{"compound": "Ti3Ta5V16", "space_group": "#215", "method": "DFT (r2SCAN)", "volumetric mass density [g/cm3]": 8.68, "E_coh [eV atom⁻¹]": 5.39, "D(E_F) [per eV per atom]": 1.78}
{"compound": "CoCrAs2S2", "space_group": "#4", "method": "DFT (r2SCAN)", "calculated bandgap [eV]": 0.85}
{"compound": "Na2LiCuS2", "space_group": "#72", "method": "DFT (PBE)", "average volume per atom [A^3/atom]": 17.3}
{"compound": "LaPtAu", "space_group": "#51", "method": "r²SCAN+rVV10", "net magnetization [μB per atom]": 0.00}
{"compound": "Sr2CuO2F2", "space_group": "Cmce", "method": "DFT (r2SCAN)", "maximum on-site magnetic moment [Bohr magnetons]": 0.50, "magnetization [T]": 0.00, "ferromagnetic stabilization energy relative to the lowest competing magnetic order [meV per magnetic atom]": -73}
{"compound": "SrGeF6 (strontium hexafluorogermanate)", "space_group": "#166", "method": "hybrid DFT (HSE06)", "heat of formation [eV atom⁻¹]": -3.19}
{"compound": "Fe3CoB4", "space_group": "Pm", "method": "DFT (PBE)", "net magnetization [μB per atom]": 0.00}
{"compound": "Lu17Al15O48", "space_group": "#148", "method": "hybrid DFT (HSE06)", "average volume per atom [A^3/atom]": 11.5}
{"compound": "Cs2CdSn", "space_group": "#63", "method": "hybrid DFT (HSE06)", "calculated direct gap E_g^dir [eV]": 0.63}
{"compound": "CaEu2H6", "space_group": "I4/mmm", "method": "r²SCAN+rVV10", "average volume per atom [A^3/atom]": 14.0}
{"compound": "NaBH4 (sodium tetrahydroborate)", "space_group": "#186", "lab value": "NaBH4 (Fm-3m): formation enthalpy = -189 kJ/mol (298.15 K, quoted from the HSC 5.1 thermochemical database)", "method": "DFT (PBE)", "heat of formation [eV atom⁻¹]": -0.32}
{"compound": "Ba8PdTe5O24", "space_group": "#11", "method": "DFT (r2SCAN)", "volumetric mass density [g/cm3]": 6.43, "E_compound − E_competing phases [meV atom⁻¹]": 34, "E_coh [eV atom⁻¹]": 4.70}